At the DFT (r2SCAN) level, the point defect Sb_P in CdSiP2 chalcopyrite (1 in 16) shows a calculated largest Eg near the Fermi energy of 1.481 eV and a calculated ε(lowest unoccupied) − ε(highest occupied) of 1.481 eV. Measurements on undoped CdSiP2 (I-42d) find a band gap of 2.2 eV.

According to r2SCAN+rVV10, Ru substituting for Au in purple plague (AuAl2) in Fm-3m (1 in 8) (remark: doubtful: it includes the strain energy of another functional's geometry) has a substitution energy of 0.38 eV.